Mg3Sb2 (P-3m1): calculated and measured properties

Shear modulus: lab: 15.7 GPa (resonant ultrasound spectroscopy) | calculated: BLYP+D3(BJ) 23.54 GPa; PBE 16.54 GPa; SevenNet-0 (machine-learned potential) 15.16 GPa; PBEsol 19.26 GPa; r2SCAN+D3(BJ) 21.35 GPa; SevenNet-l3i5+D3(BJ) (machine-learned potential) 14.49 GPa; PBEsol+SOC 18.12 GPa; LDA 20.6 GPa; PET-OMat-S+D3(BJ) (machine-learned potential) 19.27 GPa; LAK 15.12 GPa; PET-OMat-S (machine-learned potential) 14.48 GPa; r2SCAN+rVV10 21 GPa; r2SCAN 19 GPa; PET-OMAD-S (machine-learned potential) 19.24 GPa
Lattice constant a: lab: 4.573 Å (trigonal A-type La2O3 structure, 298 K); 4.57 Å; 4.54 Å (trigonal) | calculated: LDA 4.5 Å; PBE 4.597 Å; r2SCAN+rVV10 4.554 Å; BLYP 4.646 Å; HSE06 4.568 Å; PBEsol 4.555 Å; r2SCAN+D4 4.551 Å; optB86b-vdW 4.565 Å; revPBE 4.633 Å; PBE+D3 4.522 Å; BEEF-vdW 4.619 Å; optB88-vdW 4.581 Å; PBE0 4.567 Å; r2SCAN 4.568 Å